Calculated properties

AgGaLa (P6_3/mmc, No. 194) / PBEsol / lowest Γ-point phonon frequency excluding acoustic modes (imaginary reported as negative): 47.58 1/cm
SbGaCl6 (R-3) / LDA / average electron effective mass: 0.91 m_e
AlFe3Pt12 (P4/mmm, No. 123), (001)-plane biaxial strain: +1.5% / HISS / magnetic moment: 0.49 μ_B/atom
ordered MgSe0.125Te0.875 (Fmm2, No. 42), (100)-plane biaxial strain: +1.5% / PBEsol / hole eff. mass (directional harmonic avg.): 0.686 m_e / E_strain: 2.629 meV per atom / half-trace of the in-plane stress tensor (compression negative): 0.886 GPa
C2MnN2S2 (C2/m, No. 12), moments aligned in the same direction / LDA+U / max. atomic spin moment ms: 4.498 μB [observed: C2MnN2S2 (C2/m): ordered moment 4.02 μB (for Mn, at 1.5 K, by neutron diffraction, on a powder)]
In2MgN4Sn (I-42m, No. 121) / PET-OMat-S (machine-learned potential) / Hill-averaged shear modulus GH: 59.48 GPa / Hill-averaged Young's modulus: 152.8 GPa / elastic stiffness coefficient c11: 164.7 GPa / elastic stiffness coefficient c12: 93.62 GPa / elastic stiffness coefficient c13: 95.99 GPa / elastic stiffness coefficient c33: 164.6 GPa
GeO8Si2Ti (Pm, No. 6) / rigid-ion Morse (force field) / Hill-averaged shear modulus GH: 133.9 GPa / Hill-averaged Young's modulus: 346.5 GPa / Poisson's ratio from the Hill-averaged bulk and shear moduli: 0.294 / longitudinal wave speed cL in a polycrystal: 9.961 km/s / transverse wave speed cT in a polycrystalline solid: 5.380 km/s / ΘD (elastic): 855.9 K
GaHg2NaS4 (C2, No. 5) / GW (G0W0@HSE06) / computed bandgap energy: 2.14 eV
BiGeSbTe4, free-standing 2D crystal, +1.2% in-plane biaxial strain / LDA / computed bandgap energy: 0.15 eV
VMo3S7Se (Cm), -3% uniaxial strain along [001] / GFN1-xTB (tight binding) / computed bandgap energy: 0.00 eV
PdTe (P63mc) / LDA / computed bandgap energy: 0.00 eV [observed: PdTe (P63/mmc): band gap 0 eV (a metal, no gap)]
CGaTa2 MAX phase, pressurized to 8 GPa / r2SCAN / ΔV/V0: -3.452 %
Al2CrOs3 (Cmmm, No. 65) / SevenNet-0 (machine-learned potential) / Hill-averaged shear modulus GH: 44.52 GPa / Hill-averaged Young's modulus: 125.1 GPa / Poisson's ratio from the Hill-averaged bulk and shear moduli: 0.405 / longitudinal wave speed cL in a polycrystal: 4.482 km/s / transverse wave speed cT in a polycrystalline solid: 1.792 km/s / ΘD (elastic): 253.8 K
In2GaAlP4 (R3m), -0.8% biaxial strain in the (0001) plane / PET-OMAD-S (machine-learned potential) / V/N: 22.5 Å^3/atom
Ru2VZn (Fm-3m, No. 225) / HSEsol / elastic stiffness coefficient c44: 139.1 GPa / Poisson's ratio from the Hill-averaged bulk and shear moduli: 0.326 / longitudinal wave speed cL in a polycrystal: 6.388 km/s / transverse wave speed cT in a polycrystalline solid: 3.244 km/s / ΘD (elastic): 462.5 K
Pb2ZnSnS4 (Pmm2) / LDA (remark: doubtful: it includes the strain energy of another functional's geometry) / enthalpy of formation: -0.50 eV per atom